1. α-Cs2MoO4: r²SCAN high-frequency dielectric constant 2.72, lowest optical phonon frequency at Γ 21 cm-1, highest phonon frequency at Γ with the non-analytical term correction 908 cm-1
2. K3Be4(P3O10)(PO4)2 (C2): r2SCAN+rVV10 calculated band-gap energy 5.73 eV
3. Ir1 Mg2 Sn2 (I41/amd): r2SCAN, for the best-conducting or the mean polarisation (remark: above a zero of ε1 at 1.52 eV that is too damped to count) energy of the lowest-lying plasmon mode for the most conducting or the mean polarization 14.70 eV
4. K1 O10 P3 Th1 (P212121): r²SCAN net magnetization 0.00 μ_B/atom
5. F8 I2 Pb5 (R3m): r2SCAN+rVV10 formation enthalpy -2.19 eV per atom
6. TeSe2 (P-3m1): r2SCAN with spin-orbit coupling E_inv (r2SCAN, negative for inverted bands) 0.02 eV
7. chalcopyrite AgAlS2 (I-42d): r2SCAN, averaged at 300 K average hole effective mass 2.22 m₀
8. B3 Cr2 (Cmcm), wavelength: 450, thickness: 10: PBEsol metric chroma (C*) 3, solar absorptivity of a planar surface 39 %, luminous transmittance in daylight (10 nm film) 28 %, width of the photon-energy range with indefinite permittivity 0.00 eV, polarization contrast in reflectance at 450 nm 14 points
9. BaAg2Sb2 (I4/mmm): r2SCAN+rVV10 net magnetization 0.00 μ_B/atom
10. tetragonal BiOBr: r2SCAN+D4 net magnetization 0.00 μ_B/atom
11. Sr2Cu2Br (P-6m2): r²SCAN net magnetization 0.00 μ_B/atom
12. Be2 F3 O3 V1 (C2), pH: 7: a Pourbaix diagram (r2SCAN, with tabulated energies of ions and oxides) thermodynamic driving force for aqueous decomposition at pH 7 and a potential of 1.23 V 0.18 eV per atom, mole fraction of constituent elements other than O and H leached or evolved as gas at 1.23 V, pH 7 50 %, volume of O-bearing solid corrosion products normalized to the volume of material consumed (pH 7, 1.23 V) 1.3
13. Be1 Li1 Pt2 (P4/mmm): r²SCAN atomic volume 11.6 Å3/atom
14. Tc3 Ti1 (Fm-3m): r²SCAN net magnetization 0.00 μ_B/atom
15. Au1 Li1 Se1 (Cmcm): HSE06 formation enthalpy -0.71 eV per atom
16. Ge2 Na1 Si4 (Cmcm): r2SCAN+rVV10, from the Fermi surface average plasma frequency ωp 3.96 eV
17. Sc1 Se4 Y1 (P4mm): optB86b-vdW formation enthalpy -1.51 eV per atom
18. LiB5C (P212121): HSE06 calculated band-gap energy 2.24 eV
19. rock-salt MgS: HSE06 calculated band-gap energy 3.82 eV
20. ordered K0.5Li0.5NO3 (P21/c), element: Li: a learned potential, harmonic, on a structure that the potential relaxed and DFT didn't frequency of the softest zone-centre optic mode with a machine-learning interatomic potential (negative when imaginary) -85 cm-1, maximum phonon frequency at Γ from a machine-learned interatomic potential (no NAC) 1519 cm-1, lowest vibrational wavenumber among modes that double the unit cell (machine-learned force field, negative when imaginary) -65 cm-1, wavenumber of the largest imaginary mode from a machine-learned force field (written as negative, 0 if absent) -85 cm-1, highest phonon wavenumber calculated with a machine-learning force field 1533 cm-1
21. Bi2 Li3 S4 Se2 Y1 (P-3m1): G0W0@r2SCAN (with r2SCAN's spin-orbit coupling added) calculated min. direct gap (G0W0, incl. SOC) 1.58 eV, calculated Eg,dir − Eg (G0W0+SOC) 0.05 eV
22. ordered HfSe0.4S2.6 (P21/m): a calculation of effective masses (r2SCAN on HSE06+D3's structure, without spin-orbit coupling) average hole effective mass 0.89 m₀, DOS effective mass of electrons mde 2.48 m₀, electron effective mass in the lightest direction 0.07 m₀, energy of the next band above the CBM at the same k-point, relative to the CBM 0.00 eV, hole density-of-states effective mass 1.81 m₀, smallest principal effective mass of holes 0.42 m₀
23. Fe1 Ge1 Ni1 Pt1 (Pmmm): r²SCAN net magnetization 0.00 μ_B/atom
24. ThCr2Si2-type BaZn2P2: HSE06 calculated band-gap energy 0.49 eV